Task: estimate the PET-OMAD-S (machine-learned potential) result for bcc molybdenum (under 5 GPa).
Answer: Voigt–Reuss–Hill shear modulus 97.52 GPa, Young's modulus E in the Hill approximation 262.0 GPa, elastic stiffness coefficient c11 451.0 GPa, elastic stiffness coefficient c12 192.0 GPa, elastic stiffness coefficient c44 80.56 GPa and Poisson's ratio νH in the Hill approximation 0.343
In experiments on Mo (Im-3m) at ambient pressure, the C44 is 110 GPa (single crystal, 293 K, ultrasonic) and the Poisson's ratio is 0.32. In experiments on Mo (bcc, Im-3m) at ambient pressure, the shear modulus is 126 GPa, the Young's modulus is 317 GPa (293 K) and the C11 is 460 GPa. In experiments on Mo (cubic, Im-3m) at ambient pressure, the C12 is 172 GPa (single crystal, 298 K, adiabatic).

Task: estimate the PBEsol result for CaAl2Si2-type Mg2BaAs2.
Answer: Voigt–Reuss–Hill shear modulus 34.97 GPa, Young's modulus E in the Hill approximation 84.77 GPa, elastic stiffness coefficient c11 92.91 GPa, elastic stiffness coefficient c12 27.55 GPa and elastic stiffness coefficient c13 27.31 GPa

Task: estimate the PBEsol result for gold(I) sulfide [Pn-3m].
Answer: Voigt–Reuss–Hill shear modulus 3.44 GPa, Young's modulus E in the Hill approximation 10.19 GPa, elastic stiffness coefficient c11 85.39 GPa, elastic stiffness coefficient c12 79.96 GPa and elastic stiffness coefficient c44 4.04 GPa

Task: estimate the PET-OMAD-S (machine-learned potential) result for OsTe2 [Pa-3].
Answer: Voigt–Reuss–Hill shear modulus 81.67 GPa, Young's modulus E in the Hill approximation 203.2 GPa, elastic stiffness coefficient c11 261.5 GPa, elastic stiffness coefficient c12 68.02 GPa, elastic stiffness coefficient c44 72.93 GPa and Poisson's ratio νH in the Hill approximation 0.244

Q: What does PBEsol give for cadmium sulfide [P63/mmc]?
A: The Voigt–Reuss–Hill shear modulus is 15.97 GPa, the Young's modulus E in the Hill approximation is 45.02 GPa, the energy relative to zinc blende is 128.1 meV/atom, the Poisson's ratio νH in the Hill approximation is 0.409 and the polycrystalline P-wave velocity is 4.174 km/s.
As measured, CdS (P63mc) has a shear modulus of 15 GPa and a Poisson's ratio of 0.364 (isotropic average of measured elastic constants). As measured, CdS (hexagonal, P63mc) has a Young's modulus of 42 GPa (polycrystal, 293 K). As measured, CdS (hexagonal, point group 6mm, P63mc) has a longitudinal speed of sound of 4500 m/s (single crystal, extensional mode).

Q: What does PBEsol give for rutile ZnF2 [P42/mnm]?
A: The Voigt–Reuss–Hill shear modulus is 35.62 GPa, the Young's modulus E in the Hill approximation is 96.62 GPa, the elastic stiffness coefficient c11 is 126.5 GPa, the elastic stiffness coefficient c12 is 98.45 GPa, the elastic stiffness coefficient c13 is 94.28 GPa and the elastic stiffness coefficient c33 is 198.7 GPa.
As measured, ZnF2 (P42/mnm) has a shear modulus of 39.4 GPa, a C11 of 125.5 GPa, a C12 of 91.8 GPa, a C13 of 83 GPa and a C33 of 192.2 GPa.

Task: estimate the PBE+D3 result for CdBa3O4 [Pm-3m].
Answer: Voigt–Reuss–Hill shear modulus 38.51 GPa, Young's modulus E in the Hill approximation 98.01 GPa, highest Γ-point phonon frequency of the simulation cell 269.0 1/cm, Poisson's ratio νH in the Hill approximation 0.273, polycrystalline P-wave velocity 4.529 km/s and S-wave velocity of the polycrystalline material 2.532 km/s

Q: What does PBEsol give for ordered Mg0.5Zn0.5O [P-6m2] (ε_[1-100] = +1%, uniaxial)?
A: The Voigt–Reuss–Hill shear modulus is 51.90 GPa, the Young's modulus E in the Hill approximation is 138.8 GPa, the elastic strain energy is 0.267 meV/atom, the uniaxial normal stress (compression negative) is 0.976 GPa and the Poisson's ratio νH in the Hill approximation is 0.338.